LDA gives As2Ga2InP (space group P3m1, #156) a C44 of 34.39 GPa, an isotropic Poisson ratio (VRH) of 0.268, an empirical Vickers hardness estimate of 5.900 GPa, a longitudinal sound velocity v_l (polycrystalline) of 4.849 km/s, a transverse wave speed c_T in a polycrystalline solid of 2.731 km/s and a Debye characteristic temperature from elastic data of 318.1 K. GGA-PBE predicts that CdMgSe4Sn2 (space group Cmmm, #65) has a unit cell dimension a of 8.293 Å, a b of 11.72 Å, a c lattice constant of 4.145 Å, a ρ_calc of 5.690 g/cc, a mean nearest-neighbor separation of 2.897 Å and a minimum first-shell coordination distance d_min of Mg of 2.856 Å. HSE06 gives MgSr2TeO6 (space group Fm-3m) (on the lattice of MgBa2TeO6) a calculated E_gap of 3.80 eV. vdW-DF-C09 predicts that MgO12PbSb4 (space group P-31m, #162) has a calculated direct band gap of 2.467 eV. GGA-PBEsol gives an isolated sheet of HfS2 (+4% uniaxial strain along a shortest lattice vector) an energy difference ΔE with respect to the unstrained lattice of 13.74 meV/atom and a 2D uniaxial stress σ (positive in tension) of 2.921 N/m. Tersoff (force field) gives orthorhombic tridymite (SiO2) (space group C2221) (+2% biaxial strain in the (001) plane) a volume per atom of 16.1 Å3/atom. Experiment gives unstrained SiO2 (C2221) a volume of 15.08 Å³/atom (diffraction). GGA-PBEsol gives BrCsGeI2 (space group Pmmm, #47) (+1.6% biaxial strain in the (001) plane) an energy difference ΔE with respect to the unstrained lattice of 2.517 meV/atom and a ⟨σ_∥⟩ (tension positive) of 0.677 GPa. MACE-MPA-0 (machine-learned potential) predicts that zinc-blende GaSb (space group F-43m) has a volume per atom of 29.8 Å3/atom. MACE-MPA-0 (machine-learned potential) predicts that AsB5N2P2 (space group Cm, #8) has an E_f of -0.19 eV/atom. MACE-MPA-0 (machine-learned potential) predicts that Al4Co3Cu2Ti3 (space group C222, #21) has a volume per atom of 13.7 Å3/atom. optB88-vdW predicts that C3GePb4 (space group Cm, #8) has an average DOS within approximately ±0.2 eV of the Fermi level of 0.343 states/eV per atom. LDA+U predicts that rutile F2Mn (space group P42/mnm, #136) (+3.6% biaxial strain in the (001) plane) (remark: not the ground state) has a lowest zone-center optical phonon frequency (negative if imaginary) of 76.62 cm⁻¹. r²SCAN predicts that Cd2S3Se3Sn4 (space group P2/m, #10) (remark: doubtful: the gap is so narrow that the bands may be crossed or inverted) has a calculated E_gap of 0.14 eV. GGA-PBEsol predicts that AgCoCu2 (space group R3m, #160) has an E_f of 0.23 eV/atom. GGA-PBE predicts that Rh2O3(II)-type In2O3 (+4.5% shear strain between [010] and [100]) (remark: doubtful) has a hole eff. mass (directional harmonic avg.) of 2.388 m_e. LDA predicts that SeTeZn2 (space group P3m1, #156) has a calculated E_gap of 0.35 eV. Measurements on ZnSe0.5Te0.5 (alloy, F-43m) find a band gap of 2.3 eV. Stillinger-Weber (force field) gives Cd2Se2Te3Zn3 (space group Cm, #8) (remark: without LO-TO splitting) a top zone-centre optical mode of 302 cm⁻¹. PBE+D3(BJ) gives alpha-BeBr2 (+3% uniaxial strain along [001]) (remark: without LO-TO splitting) a top zone-centre optical mode of 580 cm⁻¹. In experiments on unstrained BeBr2 (Ibam), the highest zone-centre phonon is 585 cm⁻¹ (powder, Raman spectroscopy). r²SCAN gives GeSi3 (space group Cmcm) (+3% uniaxial strain along [001]) a calculated E_gap of 0.45 eV. PBE+U gives V2Ni2O3F9 (space group C2) a unit cell dimension a of 9.205 Å, a b of 5.289 Å, a c lattice constant of 9.507 Å and a β (conventional cell) of 107.7 °. GGA-PBEsol gives Cd7S4Se3 (space group R3m, #160) an effective mass of electrons of 0.08 m_e. LDA gives Tl3RuF6 (space group Fm-3m) a net spin moment of 0.10 μB per atom. GGA-PBE gives an isolated sheet of Re3SSe5 a net spin moment of 0.14 μB per atom. GGA-PBEsol gives Ba2ScNbO6 (space group P4/mmm) (-1% biaxial strain in the (001) plane) an energy difference ΔE with respect to the unstrained lattice of 3.322 meV/atom and a ⟨σ_∥⟩ (tension positive) of -3.744 GPa. PBEsol+D3(BJ) gives CsRbSnI6 (space group F-43m) (+0.75% uniaxial strain along [111]) a volume per atom of 39.3 Å3/atom. GGA-PBEsol predicts that La2O6VZn (space group P4/mmm, #123) (on the lattice of Nd2ZnVO6) has a net spin moment of 0.09 μB per atom. r²SCAN predicts that CoMn (space group Pm-3m) has a net spin moment of 2.02 μB per atom. PBE+D3(BJ) gives S6SnTi2 (space group P-3m1, #164) a lowest zone-center optical phonon frequency (negative if imaginary) of 27.64 cm⁻¹. PET-OMAD-S+D3(BJ) (machine-learned potential) gives CuAu-ordered Ga2PAs (space group P-4m2) a C44 of 52.84 GPa, an isotropic Poisson ratio (VRH) of 0.276, an empirical Vickers hardness estimate of 6.004 GPa, a longitudinal sound velocity v_l (polycrystalline) of 5.112 km/s, a transverse wave speed c_T in a polycrystalline solid of 2.845 km/s and a Debye characteristic temperature from elastic data of 343.4 K. PBE+U predicts that FeGe2Na5O8 (space group C2, #5) has a unit cell dimension a of 8.078 Å, a b of 8.114 Å, a c lattice constant of 7.315 Å and a β (conventional cell) of 90.10 °. GGA-PBEsol gives Ga2AlN3 (space group Cm) (+1.5% biaxial strain in the (100) plane) a hole eff. mass (directional harmonic avg.) of 0.518 m_e, an energy difference ΔE with respect to the unstrained lattice of 5.412 meV/atom and a ⟨σ_∥⟩ (tension positive) of 5.258 GPa. PET-OMat-S (machine-learned potential) gives CNTiW (space group P3m1, #156) (-3% uniaxial strain along [0001]) an energy difference ΔE with respect to the unstrained lattice of 21.69 meV/atom and an applied uniaxial stress (σ > 0 for tension) of -22.71 GPa.